{"compound": "orthorhombic Mn1 Mo1 Pb2 Sn2", "space_group": "C222", "method": "DFT (PBE)", "ΔHf [eV/atom]": 0.18}
{"compound": "trigonal Hf2 S1 Se3", "space_group": "P3m1", "method": "PBE+D3(BJ)", "GH [GPa]": 27.30, "Young's modulus (Voigt–Reuss–Hill average) [GPa]": 66.00, "elastic constant C11 [GPa]": 127.6, "elastic constant C12 [GPa]": 24.87, "elastic constant C13 [GPa]": 8.96}
{"compound": "trigonal silicon diselenide", "space_group": "P3121", "method": "DFT (PBEsol)", "remark": "without LO-TO splitting", "highest phonon wavenumber at q = 0 (without LO–TO splitting) [cm^-1]": 430, "lab value": "SiSe2 (bulk chain structure of edge-sharing tetrahedra, Ibam): highest zone-centre phonon = 515 cm⁻¹ (Raman)"}
{"compound": "PbAl2ZrO6", "space_group": "R32", "method": "SCAN", "ΔHf [eV/atom]": -2.90}
{"compound": "tetragonal Ca2 O6 Sc1 V1", "space_group": "I4/m", "system": "+2% biaxial strain in the (001) plane, other dimensions held", "method": "r2SCAN+rVV10", "ΔE vs. the undeformed cell [meV per atom]": 10.18, "mean biaxial stress (tension positive) [GPa]": 6.867}
{"compound": "YCo3AlSi", "space_group": "P6/mmm", "method": "MACE-MPA-0 (machine-learned potential)", "mean atomic volume [Å³/atom]": 14.3}
{"compound": "monoclinic H12 N6 O4 Pd1", "space_group": "C2/m", "system": "+2.4% biaxial strain in the (001) plane", "method": "r2SCAN+rVV10", "longest H bond length in the first coordination shell [Å]": 1.018, "out-of-plane strain normal to (001) [%]": -2.188}
{"compound": "trigonal Al3 Ga5 Se8", "space_group": "P3m1", "method": "HSE06@PBE", "calculated E_gap [eV]": 1.72}
{"compound": "CsCl-type lithium auride", "space_group": "Pm-3m", "method": "DFT (PBEsol)", "near-Fermi-level density of states (DOS, window half-width ≈ 0.2 eV) [states/eV per atom]": 0.250}
{"compound": "Ge2 Se1 Sn2 Te3", "system": "2D sheet, -0.8% biaxial strain in its plane", "method": "HSE03", "remark": "doubtful: the step to a band edge, which was taken from another method's bands, may not hold here", "electron affinity (EA) [eV]": 3.52}
{"compound": "trigonal Al1 In1 N2", "space_group": "P3m1", "method": "PET-OMat-S (machine-learned potential)", "elastic constant C44 [GPa]": 61.89}
{"compound": "trigonal S4 V1 Zr1", "space_group": "P-3m1", "method": "r2SCAN meta-GGA", "remark": "doubtful: it includes the strain energy of another functional's geometry", "ΔHf [eV/atom]": -1.33}
{"compound": "cubic silver tantalate", "system": "-1% biaxial strain in the (001) plane", "method": "HSE06@PBE", "calculated min. direct gap [eV]": 4.118}
{"compound": "orthorhombic nickel monosilicide", "space_group": "Pmmn", "system": "+2.4% uniaxial strain along [010]", "method": "DFT-LDA", "mean atomic volume [Å³/atom]": 11.0, "lab value": "unstrained NiSi (Pnma): volume = 12.09 Å³/atom (diffraction)"}
{"compound": "orthorhombic As2 Nb3 P2 Ta1", "space_group": "Pmm2", "method": "SevenNet-l3i5 (machine-learned potential)", "mean atomic volume [Å³/atom]": 17.0}
{"compound": "cubic cuprous nitride", "space_group": "Pm-3m", "system": "-3.6% uniaxial strain along [001]", "method": "AM05", "remark": "doubtful: the gap is so narrow that the bands may be crossed or inverted", "calculated min. direct gap [eV]": 0.638, "lab value": "Cu3N (Pm-3m): smallest direct gap = 2.15 eV (film, direct, activated reactive evaporation)"}